DFT results

Q: What does GGA-PBEsol give for CoNi4Sc5 in P4/mmm?
A: The calculated energy band gap is 0.00 eV.

Task: estimate the r2SCAN+rVV10 result for a (11-20)-oriented surface of CeO6Ti2 in P-31m (10.1-Å-thick slab).
Answer: electron affinity 5.42 eV

Task: estimate the BLYP result for Ta5W3 in Im-3m.
Answer: calculated energy band gap 0.00 eV

Task: estimate the GGA-PBEsol result for the neutral niobium vacancy in ordered Ta0.5Nb0.5Ru3 in I4/mmm (32-atom host supercell).
Answer: electronic density of states near the Fermi level (within about 0.4 eV) 1.162 states/eV per atom

Q: What does HSE give for CGaNb2 MAX phase in P6_3/mmc?
A: The electronic density of states near the Fermi level (within about 0.4 eV) is 0.315 states/eV per atom.

Task: estimate the N12 result for C4O3Ti8 in C2/m.
Answer: electronic density of states near the Fermi level (within about 0.4 eV) 0.442 states/eV per atom

Q: What does GGA-PBEsol give for gold incorporated on the mercury sublattice (next to 1 Se and 3 Te) in Cd4Hg2Se3Te3 in P3m1 (1 in every 6 substituted) (remark: doubtful: the moment doesn't fit the electron count, so bands are partly filled on this k-mesh)?
A: The net spin magnetisation per cell is 0.597 μ_B and the largest local spin magnetic moment μ_spin is 0.068 μ_B.

Q: What does GGA-PBEsol give for a (010)-oriented surface of ordered Cd0.5Hg0.5S in Pmc2_1 (21.5-Å-thick slab)?
A: The E_surf is 0.23 J m⁻².

Q: What does r2SCAN+SOC give for the neutral gold vacancy in AuLa2Si2Zn in P-6m2 (24-atom supercell, referenced to the pure elements)?
A: The defect formation energy is 2.27 eV.

Task: estimate the r²SCAN result for cobalt incorporated on the gallium sublattice in zinc blende GaP in F-43m (1 in every 27 substituted).
Answer: net spin magnetisation per cell 2 μ_B and largest local spin magnetic moment μ_spin 1.857 μ_B

Task: estimate the DFT-LDA result for a sheet of GeO in Pca21 (2 layers).
Answer: ionization potential (IP) 5.22 eV

Task: estimate the GGA-PBEsol result for PScTi in P4/nmm.
Answer: electronic density of states near the Fermi level (within about 0.2 eV) 0.927 states/eV per atom, isotropic shear modulus μ (Hill approximation) 73.47 GPa, E_VRH 185.5 GPa, elastic modulus C11 184.1 GPa, elastic modulus C12 111.4 GPa and elastic modulus C13 80.96 GPa

Task: estimate the HISS result for a (110)-oriented surface of TeZr3 in P4/mmm (10.5-Å-thick slab).
Answer: calculated energy band gap 0.00 eV

Q: What does PBEsol+D3(BJ) give for a (010)-oriented surface of BrCsI2 in Pnma (13.1-Å-thick slab) (remark: doubtful: it includes the strain energy of another functional's geometry)?
A: The E_surf is 0.20 J m⁻².

Task: estimate the r²SCAN result for a (0001) film of HfTa2Nb2 (about 10 Å thick (on the ordered crystal's own axes), with V for the outermost Ta).
Answer: magnetic moment per atom 0.36 μ_B/atom

Q: What does GGA-PBEsol give for a neutral F vacancy (site 2 of 2) in Fr2KCdF6 in I4/m (30-atom cell, from the pure elements) (remark: doubtful: a label or description may not fit the structure that was computed)?
A: The defect formation energy is 0.66 eV.

Q: What does DFT-LDA give for BaO3Sr2 in Immm (remark: doubtful: it includes the strain energy of another functional's geometry)?
A: The E_f is -2.98 eV atom⁻¹.

Task: estimate the r²SCAN result for a (100)-oriented surface of Ca2CuPd2 in Fdd2 (7.2-Å-thick slab).
Answer: workfunction 3.31 eV

Q: What does SOGGA11 give for the neutral niobium vacancy in NbNiO4 in I4_1md (36-atom supercell, referenced to the pure elements) (remark: doubtful: it includes the strain energy of another functional's geometry)?
A: The defect formation energy is 13.27 eV.

Task: estimate the HSE result for CaN6 in Fddd.
Answer: average volume per atom 13.5 Å³/atom

Q: What does HSE give for calcium incorporated on the silver sublattice in β-AgAlO2 (1 in every 8 substituted)?
A: The calculated widest gap in the density of states around EF is 2.226 eV and the calculated electronic gap between occupied and empty levels is 0.000 eV.
When undoped AgAlO2 (Pna21) is measured, the band gap is 2.83 eV.

Q: What does HSE give for AgCuNiSn in R-3m?
A: The calculated energy band gap is 0.00 eV.

Q: What does HSE12s give for Au2ErSn in I4/mmm?
A: The calculated energy band gap is 0.00 eV.

Q: What does r²SCAN give for a (010)-oriented surface of B2MoNi in P2_1/m (9.1-Å-thick slab)?
A: The E_surf is 3.19 J m⁻².